DFT results

Compound & Symmetry & System & Method & Remark & Result & lab value \\
\hline
WNbSe₃Te & P3m1 & - & LDA & - & density of states within about 0.2 eV of the Fermi level 0.678 states/eV per atom & - \\
Ge₂ZrTiO₆ & P4/mmm & at p = 6 GPa & LDA & - & volume 11.9 Å³/atom & - \\
B₂NP & P-6m2 & at p = 1 GPa & GFN1-xTB (tight binding) & doubtful: it relaxed to a cell whose proportions differ from the given one's by over 8% & calculated smallest direct gap 0.690 eV & - \\
Al₄CuZr & Cmme & - & PET-MAD-S 1.6 (machine-learned potential) & - & bulk modulus 90 GPa & - \\
ordered Al₀.₅Ga₀.₅P & P-4m2 & - & PBE & - & lowest optical phonon at the zone centre (negative if imaginary) 122.7 cm⁻¹ & - \\
Pd₂EuGe₂ & P4/nmm & under biaxial strain of +1.5% in the (110) plane, other dimensions fixed & PBE & doubtful & density of states within about 0.2 eV of the Fermi level 1.112 states/eV per atom; spin polarisation near the Fermi level 55.28 % & - \\
CuZr & Pm-3m & +1% biaxial strain in the (111) plane & PBEsol & doubtful: the average over energy may be far from the value at the Fermi level itself, and can even change the other way & density of states within about 0.2 eV of the Fermi level 1.381 states/eV per atom & - \\
PdTiTe₂S₂ & P2/m & - & PET-OMat-S (machine-learned potential) & - & bulk modulus 33 GPa & - \\
AlZr₂N MAX phase & - & biaxial ε_∥ = +1.6%, (0001) plane & PET-MAD-S 1.6 (machine-learned potential) & - & volume 16.8 Å³/atom & - \\
zincblende cadmium sulfide & F-43m & - & GW (G₀W₀@PBE) & - & calculated band gap 2.12 eV & band gap = 2.5 eV (β, zincblende) \\
gadolinium oxide & P-4m2 & - & rigid-ion Morse (force field) & - & volume 17.7 Å³/atom & Gd2O3 (Ia-3): volume = 15.70 Å³/atom (diffraction) \\
macedonite (lead titanate) & - & - & GW (G₀W₀@PBE) & - & calculated band gap 3.22 eV & - \\
WZrC₂ & Pmm2 & - & PBE & - & volume 11.9 Å³/atom & - \\
ZrHf₃CN₃ & I4mm & - & PBE & - & energy of formation -1.57 eV/atom & - \\
CuCo₄Ru & C2/m & ε_[100] = -1.2%, uniaxial & PBE & - & net moment 1.00 μB/atom & - \\
barium titanate & Pm-3m & fixed SrTiO₃ cell & HSE03 & - & calculated band gap 3.10 eV & unstrained BaTiO3 (Pm-3m): band gap = 3.41 eV (thermal gap from high-temperature equilibrium conductivity (above 600 C), conductivity minimum vs PO2) \\
FeCo & P-6m2 & +4.5% [0001]/[11-20] shear strain & PET-OMat-S (machine-learned potential) & not the ground state & energy relative to the unstrained cell 7.750 meV/atom; shear stress 4.929 GPa & - \\
ordered NiAs₀.₅Sb₀.₅ & P-6m2 & - & SCAN & - & volume 15.3 Å³/atom & - \\
TaK₃O₈ & I-42m & - & r2SCAN & - & volume 15.0 Å³/atom & - \\
cubic perovskite barium ruthenate & Pm-3m & - & PBEsol & - & energy of formation -1.85 eV/atom & - \\
TaSi₄C₅ & R3m & - & PBE & - & density of states within about 0.2 eV of the Fermi level 0.241 states/eV per atom & - \\
lithium indium oxide & Pna2₁ & at p = 4 GPa & PBE & - & volume 12.6 Å³/atom & - \\
tin dioxide & P3₁21 & - & SevenNet-l3i5+D3(BJ) (machine-learned potential) & - & volume 16.2 Å³/atom & SnO2 (P42/mnm): volume = 11.92 Å³/atom (diffraction) \\
NaLuO2 & I41/amd & - & RPBE & - & volume 13.1 Å³/atom & - \\
NdPt5 & P6/mmm & +2% uniaxial strain along [0001] & PBE & - & net moment 0.54 μB/atom & - \\
ordered W₀.₄Mo₀.₆ & C2/m & ε_[100] = +1.5%, uniaxial & SevenNet-0 (machine-learned potential) & - & volume 16.1 Å³/atom & - \\
CuAu-ordered silver indium selenide & P-4m2 & biaxial ε_∥ = -1.5%, (110) plane & PBEsol & - & lattice constant a 4.225 Å; lattice constant c 6.058 Å; density 5.850 g/cm³; mean distance to the nearest neighbour 2.593 Å; shortest distance from Se to its first shell of neighbours 2.587 Å; longest distance from Se to its first shell of neighbours 2.611 Å & unstrained AgInSe2 (chalcopyrite, I-42d): density = 5.81 g/cm³ (X-ray) \\
PbPdSr₄ & Pmn2₁ & ε_[010] = -2.4%, uniaxial & PBE & - & longest distance from Pb to its first shell of neighbours 3.885 Å; mean transverse strain 0.735 % & - \\
Cd₂Al & I4/mmm & fixed AlAu₂ cell & PBE & - & lowest optical phonon at the zone centre (negative if imaginary) 138.0 cm⁻¹ & - \\
Pb2ZnTe3 & I4/mmm & - & PET-MAD-S 1.6 (machine-learned potential) & - & bulk modulus 33 GPa & - \\
ordered W₀.₇₅Mo₀.₂₅Se₂ & Pmm2 & - & vdW-DF-cx & - & calculated smallest direct gap 1.047 eV & - \\
ZrHfSrBaO₆ & F-43m & - & HSE06 & - & calculated smallest direct gap 5.009 eV & - \\